| Compound | Symmetry | System | Functional | Remark | Result | lab value |
|---|---|---|---|---|---|---|
| trigonal HfSTe | P3m1 | 2D slab, 4 layers | PBE+D3(BJ) | - | cleavage energy 0.5 J/m² | - |
| InSbTe3 | - | 2D slab | GGA-PBEsol | - | theoretical band gap 0.2 eV | - |
| monoclinic hafnium trisulfide | P21/m | 2D slab, 1 layer | PET-MAD-S 1.6 (machine-learned potential) | doubtful: it includes the strain energy of another functional's geometry | energy of formation -1.4 eV per atom | - |
| IrNi7Ge2Si6 | Pm | neutral Si-on-Ge antisite (next to 1 Ir, 5 Ni and 2 Si), 32-atom cell | DFT-LDA | - | density of states within about 0.4 eV of the Fermi level 0.299 states/eV per atom | - |
| tetragonal InGa2B2P5 | I-4m2 | (100) face, 7.2 Å film | LAK | - | theoretical band gap 0.0 eV | - |
| Pt2GeSi | Pmc21 | - | PET-OMat-S (machine-learned potential) | - | lowest optical phonon at the zone centre (negative if imaginary) -33.14 cm⁻¹ | - |
| orthorhombic CdHgZnTe3 | Imm2 | (010) face, 4.6 Å film | DFT-LDA | - | ionization potential 5.5 eV | - |
| SnCuO2 | P4mm | - | vdW-DF-cx | - | energy of formation -0.9 eV per atom | - |
| monoclinic ordered In0.75Ga0.25Sb | Cm | - | GGA-PBE | doubtful | elastic Debye temperature 183.7 K | - |
| tetragonal ordered HfSn0.5Si0.5O4 | I-4m2 | Va_Hf[0] defect (8-fold site), 24-atom cell | DFT-LDA | - | theoretical widest gap near the Fermi level 2.153 eV; theoretical gap between filled and empty levels 0.986 eV | - |
| orthorhombic tantalum(V) oxide | Pmmn | (010) face, 19.5 Å film | r²SCAN | - | ionization potential 5.9 eV | - |
| Ba2ZrTiO6 | Fm-3m | - | HSE | - | theoretical widest gap near the Fermi level 3.784 eV; theoretical gap between filled and empty levels 3.784 eV | Ba2ZrTiO6 (alloy, Pm-3m): band gap = 3.3 eV (diffuse reflectance) |
| wurtzite gallium(III) nitride | - | Cd_Ga defect, 1 in 18 | GGA-PBEsol | doubtful: the moment doesn't fit the electron count, so bands are partly filled on this k-mesh | theoretical widest gap near the Fermi level 1.563 eV; theoretical gap between filled and empty levels 0.000 eV | undoped GaN (wurtzite, P63mc): band gap = 3.4 eV (optical) |
| monoclinic AlGa5P6 | Cm | (010) face, 5.8 Å film | HSE06@PBE | - | ionization potential 6.0 eV | - |
| FeSb2 | Pnnm | (001) surface, 7.8 Å film | GGA-PBEsol | doubtful | density of states within about 0.2 eV of the Fermi level 0.898 states/eV per atom | - |
| monoclinic ordered Ge2.5Si0.5N4 | Pm | Ga_Ge defect (site 1 of 5), 1 in 10 | GGA-PBE | - | lattice constant a 8.089 Å; lattice constant b 3.078 Å; lattice constant c 8.060 Å; mean distance from the doped site to its 4 nearest neighbours 1.909 Å; change in volume per atom 0.983 % | - |
| trigonal ordered GaSe0.5S0.5 | P3m1 | Va_Se[0] defect (site 1 of 2), 32-atom cell, from the pure elements | PBE+D3(BJ) | - | defect formation energy 2.7 eV | - |
| B27-titanium monoboride | - | (001) face, 9.1 Å film | GGA-PBE | doubtful: it includes the strain energy of another functional's geometry | surface energy 3.1 J/m² | - |
| orthorhombic ordered Ga0.5Al0.5Sb0.75As0.25 | Fmm2 | - | GGA-PBE | - | bulk modulus 51 GPa | - |
| monoclinic W2MoS3Se3 | Cm | - | PET-OMat-S+D3(BJ) (machine-learned potential) | without LO-TO splitting | top optical phonon 419 cm⁻¹ | - |
| orthorhombic HfVO4 | Cmmm | - | MACE-MPA-0 (machine-learned potential) | - | volume 12 Å³ per atom | - |
| hexagonal MoSeTe | P63mc | Va_Mo[0] defect, 24-atom cell, from the pure elements | DFT-LDA | doubtful: it includes the strain energy of another functional's geometry | defect formation energy 3.7 eV | - |
| rhombohedral ordered GaTe0.5Se0.5 | R3m | 2D slab, 3 layers | r2SCAN+D4 | doubtful | ionization potential 4.6 eV | - |
| trigonal ordered W0.25Mo0.75N | P-3m1 | Mo_W[0] defect, 32-atom cell, from the pure elements | revTPSS | doubtful: it includes the strain energy of another functional's geometry | defect formation energy -0.5 eV | - |
| B2 iron rhodium | Pm-3m | (110) face, 12.8 Å film | optB88-vdW | - | density of states within about 0.2 eV of the Fermi level 0.912 states/eV per atom; spin polarisation near the Fermi level -72.04 %; largest spin moment on one atom 3.294 μB | - |
| monoclinic ordered Sn1.5Ge0.5SiN4 | Pm | C_N defect (site 2 of 8), 6.25% C | GGA-PBE | - | net spin moment of the cell 1 μB; largest spin moment on one atom 0.910 μB | - |
| hexagonal ZrMoN2 | P-6m2 | (11-20) face, 7.4 Å film | DFT-LDA | doubtful: it includes the strain energy of another functional's geometry | surface energy 2.1 J/m² | - |
| tetragonal Li2PbGeS4 | I-42m | - | r²SCAN | - | lattice constant a 6.515 Å; lattice constant c 7.874 Å | a = 6.522, c = 7.76 Å (tetragonal, 173 K) |
| cubic tungsten | Im-3m | (110) face, 6.8 Å film | EAM (force field) | - | surface energy 2.3 J/m² | W (Im-3m): mean surface energy = 2.9 J/m² |
| antifluorite lithium sulphide | - | (111) face, 16.5 Å film | PW91 | doubtful: it includes the strain energy of another functional's geometry | surface energy 0.3 J/m² | - |
| trigonal ordered Si0.5Ge0.5 | P3m1 | Va_Si[0] defect (site 1 of 6), 48-atom cell | DFT-LDA | - | mean outward shift of the defect site's first shell of neighbours -0.167 Å; largest shift of a host atom 0.381 Å | - |
| tetragonal germanium | P43212 | - | HSE | - | theoretical band gap 0.8 eV | - |